First-principles data

Task: estimate the HSE06 result for LuZnGa2 in P4/mmm.
Answer: single-crystal elastic constant C13 42.15 GPa, single-crystal elastic constant C33 150.4 GPa, single-crystal elastic constant C44 62.06 GPa, Poisson's ratio (Hill) 0.196, polycrystalline P-wave velocity 4.203 km/s and S-wave velocity of the polycrystalline material 2.585 km/s

As measured, SrF2 (Fm-3m) has a volume of 15.54 Å³/atom (diffraction).
Q: What does AFQMC give for strontiofluorite (SrF2)?
A: The V/N is 16.2 Å³/atom.

Q: What does rev-vdW-DF2 give for Rb3TlCl4 in I4/mmm?
A: The lowest optical phonon frequency at Γ (imaginary shown as negative) is 20.88 cm⁻¹.

Task: estimate the HSE06 result for B19 MoRh (+2.4% uniaxial deformation along [010], cell otherwise fixed).
Answer: electronic DOS in a window of about ±0.2 eV centered on the Fermi energy 0.623 states/eV per atom, average band velocity magnitude at EF 6.013 10⁵ m/s and uniaxial stress (+ tensile, − compressive) 12.42 GPa

Q: What does r2SCAN give for AgSnGaF6 in P312 (biaxial ε∥ = -3%, (11-20) plane)?
A: The lowest optical phonon frequency at Γ (imaginary shown as negative) is -53.04 cm⁻¹, the direction-averaged optical dielectric constant is 2.908 and the polarization-averaged long-wavelength refractive index is 1.705.

Task: estimate the PBEsol+D3(BJ) result for LuCuSi in P6_3/mmc.
Answer: electronic DOS in a window of about ±0.2 eV centered on the Fermi energy 0.397 states/eV per atom

Task: estimate the r2SCAN+SOC result for Nb3WO8 in Pm-3m (+0.8% axial strain in the [111] direction).
Answer: V/N 10.2 Å³/atom

Q: What does r2SCAN give for V4InSnC2 in P-6m2?
A: The E_form is -0.43 eV per atom.

Q: What does PBEsol give for IrSnTe in P21/c (remark: doubtful)?
A: The direction-averaged optical dielectric constant is 23.70 and the polarization-averaged long-wavelength refractive index is 4.868.

Q: What does HSE06 give for CoPtCu10 in C2/m?
A: The magnetic moment is 0.16 μB/atom.

Q: What does PBEsol give for Ba2TiPdO6 in Fm-3m?
A: The compression modulus is 171 GPa.

Q: What does PBEsol give for Ti3CuB4 in Pmmm?
A: The elastic Debye temperature θD is 899.6 K.

Task: estimate the MACE-MPA-0 (machine-learned potential) result for Cu2In2SnSb in P-4m2.
Answer: E_form 0.02 eV per atom

Q: What does PBEsol give for Cu3AsSeS3 in R3m?
A: The compression modulus is 81 GPa.

Q: What does PBEsol give for In4AsPBi2 in I-4 (biaxial ε∥ = +0.75%, (001) plane)?
A: The lowest optical phonon frequency at Γ (imaginary shown as negative) is 30.86 cm⁻¹.

Task: estimate the r2SCAN result for BaSr2S3 in Immm (remark: without LO-TO splitting).
Answer: top zone-centre optical mode 223 cm⁻¹

Task: estimate the PET-OMAD-S (machine-learned potential) result for Ta4C in I4_1/amd.
Answer: E_form -0.09 eV per atom

Q: What does HISS+SOC give for PbSn3Se2S2 in Cmmm (remark: doubtful: the cell and its end members may not have kept one structure)?
A: The excess enthalpy over a mechanical mixture of Cmmm PbSn3Se4 and Cmmm PbSn3S4 is 16.84 meV atom⁻¹.

Q: What does HISS+SOC give for antiperovskite Sr3SnO in Pm-3m?
A: The calculated band-gap energy is 0.21 eV.

Experimentally, Ag3AuSe2 (I4132) has a volume of 20.52 Å³/atom (diffraction).
Task: estimate the PBEsol result for Ag3AuSe2 in R32.
Answer: V/N 24.6 Å³/atom

Task: estimate the rMS-RPBEl result for TiRuAl6 in P4/mmm.
Answer: E_form -0.36 eV per atom

Q: What does HSE06 give for Cs4Ca2Te3S in Cm?
A: The mass density is 3.575 g cm⁻³, the mean NN distance is 3.195 Å, the unit cell dimension a is 16.76 Å, the length of lattice vector b is 7.626 Å, the cell parameter along the c axis is 8.355 Å and the lattice angle β of the conventional cell is 116.8 °.

Task: estimate the rSCAN result for Ga3BP4 in P-4m2 (+2.25% biaxial strain in the (001) plane).
Answer: calculated band-gap energy 0.89 eV

Task: estimate the r2SCAN result for Ag2HfCl6 in R-3.
Answer: E_form -1.47 eV per atom

Task: estimate the HSE06 result for MgHgO2 in R-3m (+1.2% axial strain in the [0001] direction).
Answer: calculated band-gap energy 3.10 eV

Q: What does HSE06 give for ScZrSi2P2 in P4mm (lattice parameters set to ScZrSi2As2 values)?
A: The lowest optical phonon frequency at Γ (imaginary shown as negative) is 68.51 cm⁻¹.

Task: estimate the r2SCAN result for MgZn2Al2O6 in R3m.
Answer: V/N 10.4 Å³/atom

Task: estimate the PET-OMat-S (machine-learned potential) result for WNb2C2Si in P6_3/mmc.
Answer: single-crystal elastic constant C44 155.1 GPa, Poisson's ratio (Hill) 0.292, polycrystalline P-wave velocity 6.431 km/s, S-wave velocity of the polycrystalline material 3.484 km/s and elastic Debye temperature θD 493.7 K

Task: estimate the SCAN+rVV10 result for Rh2Cu3Al3 in P-62m.
Answer: electronic DOS in a window of about ±0.2 eV centered on the Fermi energy 0.277 states/eV per atom

Q: What does PET-OMAD-S (machine-learned potential) give for V2Nb4C3 in P-3m1 (remark: doubtful: the cell is unstable against strain in DFT)?
A: The Hill-averaged shear modulus GH is 52.67 GPa, the E_Hill is 145.1 GPa, the single-crystal elastic constant C11 is 368.4 GPa, the single-crystal elastic constant C12 is 108.8 GPa, the single-crystal elastic constant C13 is 118.8 GPa and the single-crystal elastic constant C33 is 340.7 GPa.

Q: What does LDA give for Y2TeSe in R3m (+0.75% axial strain in the [11-20] direction)?
A: The electronic DOS in a window of about ±0.2 eV centered on the Fermi energy is 0.206 states/eV per atom.

Q: What does PBEsol give for RhCu7 in Fm-3m?
A: The lowest optical phonon frequency at Γ (imaginary shown as negative) is 109.3 cm⁻¹.